First-principles data

Task: estimate the QSGW result for zinc-blende GaAs (space group F-43m) (on the r2SCAN structure).
Answer: theoretical band-gap energy 1.7 eV
In experiments on GaAs (F-43m), the band gap is 1.5 eV (zincblende).

Task: estimate the HSE06 result for Tl2Hg3Te4 (space group #15) (at the r2SCAN+rVV10 geometry).
Answer: theoretical band-gap energy 1.3 eV
Experiment gives it an optical gap of 0.9 eV (at an unstated temperature).

Q: What does HSE06+D3 give for chalcopyrite cadmium tin arsenide?
A: The theoretical band-gap energy is 0.4 eV.
As measured, it has a band gap of 0.26 eV.

Q: What does HISS give for Tl2CeP2S7 (space group P21/c) (on the r2SCAN+rVV10 structure)?
A: The theoretical band-gap energy is 3.6 eV.

Task: estimate the mTASK result for fluorite thoria (r²SCAN-relaxed geometry).
Answer: theoretical band-gap energy 6.1 eV
As measured, ThO2 (Fm-3m) has an optical gap of 6.0 eV (approximate value).

Q: What does G₀W₀@r²SCAN, plus r²SCAN's shift by spin-orbit coupling give for orthorhombic cadmium stannate (r²SCAN-relaxed geometry)?
A: The theoretical band-gap energy is 2.1 eV.

Q: What does DD-r²SCANH with spin-orbit coupling give for YCd4O(BO3)3 (space group #8) (r²SCAN-relaxed geometry)?
A: The theoretical band-gap energy is 5.1 eV.

Q: What does DD-r²SCANH with spin-orbit coupling give for LiBaB9O15 (space group #167) (r²SCAN-relaxed geometry)?
A: The theoretical band-gap energy is 9.9 eV.

Q: What does r²SCANh give for silicon tetraiodide (space group #205)?
A: The theoretical band-gap energy is 3.9 eV.

Q: What does PBE0 give for lacunar spinel GaV4Se8 (space group #216)?
A: The theoretical band-gap energy is 1.6 eV.
In the lab, GaV4Se8 (F-43m) shows a band gap of 0.17 eV (cubic lacunar spinel, single crystal, 300 K, infrared reflectivity).

Task: estimate the HSE06 result for dysprosium vanadate (space group #141) (r²SCAN-relaxed geometry) (remark: 4f levels left out).
Answer: theoretical band-gap energy 4.5 eV
When it is measured, the optical gap is 3.72 eV (roughly, at an unstated temperature, by diffuse reflectance, on a polycrystal).

Q: What does r²SCAN0 give for hexagonal yttrium manganite (space group #185)?
A: The theoretical band-gap energy is 3.8 eV.
As measured, YMnO3 (P63cm) has an optical gap of 1.35 eV (powder, absorption edge).

Task: estimate the r²SCAN result for parascandolaite (potassium magnesium fluoride).
Answer: theoretical band-gap energy 8.3 eV

Q: What does PBE0 give for RuGa2 (space group #70)?
A: The theoretical band-gap energy is 1.2 eV.
In experiments on RuGa2 (Fddd), the optical gap is 0.85 eV (300 K, direct).

Task: estimate the HSE06 result for Ag2VI3O11 (space group #61) (at the r2SCAN+rVV10 geometry).
Answer: theoretical band-gap energy 2.1 eV

Q: What does PBE0 give for Li2CdGeS4 (space group Pmn21)?
A: The theoretical band-gap energy is 4.2 eV.
When it is measured, the optical gap is 3.1 eV (diffuse-reflectance spectroscopy).

Task: estimate the r²SCANh result for KSb5S8 (space group Pc) (on the r2SCAN+rVV10 structure).
Answer: theoretical band-gap energy 2.3 eV
In the lab, it shows an optical gap of 1.82 eV (crystalline).

Q: What does G₀W₀@HSE06 give for rhombohedral CsGeBr3 (space group R3m) (on the r2SCAN+rVV10 structure)?
A: The theoretical band-gap energy is 2.4 eV.

Q: What does HISS give for Tl2BiP2S7 (space group #15) (at the r2SCAN+rVV10 geometry)?
A: The theoretical band-gap energy is 3.1 eV.

Task: estimate the HISS result for PrB6 (space group Pm-3m) (on the r2SCAN structure) (remark: 4f levels left out).
Answer: theoretical band-gap energy 0.0 eV

Task: estimate the rVV10 result for diyttrium carbide electride.
Answer: theoretical band-gap energy 0.0 eV
When it is measured, the band gap is 0 eV (metallic, no gap).

Task: estimate the revTPSS result for monoclinic neodymium phosphate (remark: 4f levels left out).
Answer: theoretical band-gap energy 5.9 eV

Q: What does PBE+D3 give for FeGa3 (space group P42/mnm)?
A: The theoretical band-gap energy is 0.4 eV.

Q: What does B3LYP give for orthorhombic PdS2 (space group Pbca) (remark: it relaxed far from the starting structure)?
A: The theoretical band-gap energy is 2.4 eV.
As measured, it has a band gap of 0.7 eV.